Within optB86b-vdW, PbSrSeIF (P4/nmm, tetragonal) is found to have a ΔHf of -1.97 eV atom⁻¹.
In the lab, ReO2 (Pbcn) shows a formation enthalpy of -445.2 kJ/mol (at 298 K, by a solid-electrolyte electrochemical cell). Within DFT (r2SCAN), ReO2 (Pbcn) is found to have a ΔHf of -1.65 eV atom⁻¹.
AuK5Se2 (I4/mcm, tetragonal) was studied in r2SCAN+rVV10, where its ΔHf equals -1.02 eV atom⁻¹.
KSrPO4 (potassium strontium orthophosphate) (Pnma, orthorhombic) was studied in DFT (r2SCAN), where its ΔHf equals -2.91 eV atom⁻¹.
Al5Co6Mn (P-3m1, trigonal) was studied in DFT (r2SCAN), where its ΔHf equals -0.47 eV atom⁻¹.
In5LiSe8 (F-43m, cubic) was studied in r2SCAN+rVV10, where its ΔHf equals -0.78 eV atom⁻¹.
Within DFT (r2SCAN), NiScEr (Pm, monoclinic) is found to have a ΔHf of -0.32 eV atom⁻¹.
Si9O4N6 (P2_1, monoclinic) was studied in r2SCANh, where its ΔHf equals -1.64 eV atom⁻¹.
Zr11Hf24Bi2Ge11O96 (C2, monoclinic) was studied in DFT (r2SCAN), where its ΔHf equals -3.21 eV atom⁻¹.
Within r2SCAN+rVV10, SnNaP (P6_3mc, hexagonal) is found to have a ΔHf of -0.36 eV atom⁻¹.
Within r2SCANh, GaAlB2O6 (R-3, rhombohedral) is found to have a ΔHf of -2.68 eV atom⁻¹.
Within HSE06+D3, Cs2LiGaAs2 (Cmce) is found to have a ΔHf of -0.71 eV atom⁻¹.
Mo6MgCaSe8 (P-1, triclinic) was studied in DFT (r2SCAN), where its ΔHf equals -0.88 eV atom⁻¹.
Within r2SCAN+rVV10, Ge3SeS2 (Pnma, orthorhombic) is found to have a ΔHf of -0.26 eV atom⁻¹.
InMgY3CaSe8 (Pmn2_1, orthorhombic) was studied in r2SCAN+rVV10, where its ΔHf equals -1.82 eV atom⁻¹.
Within DFT (r2SCAN), CuRbCs4O3 (C2/m, monoclinic) is found to have a ΔHf of -1.09 eV atom⁻¹.
Within DFT (r2SCAN), TiBeGa (P63/mmc) is found to have a ΔHf of -0.42 eV atom⁻¹.
Li3B8N8 (C2/m, monoclinic) was studied in r2SCAN+rVV10, where its ΔHf equals -1.18 eV atom⁻¹.
In the lab, AgTlTe2 (phase not stated) shows a formation enthalpy of -71.5 kJ/mol (298 K, EMF). Within r2SCAN+rVV10, AgTlTe2 (P4/nmm, tetragonal) is found to have a ΔHf of -0.19 eV atom⁻¹.
AlSiSe (R-3m) was studied in r2SCAN+rVV10, where its ΔHf equals -0.57 eV atom⁻¹.
Ba4NaB3N6 (Im-3m, cubic) was studied in DFT-PBEsol, where its ΔHf equals -1.04 eV atom⁻¹.
Ba2BiScO6 (Fm-3m) was studied in r2SCAN+rVV10, where its ΔHf equals -2.76 eV atom⁻¹.
Al4Y5Li5Si2P4N20 (I-4, tetragonal) was studied in DFT (r2SCAN), where its ΔHf equals -1.35 eV atom⁻¹.
Within r2SCAN+rVV10, Ba3BiO5 (C2/m) is found to have a ΔHf of -2.40 eV atom⁻¹.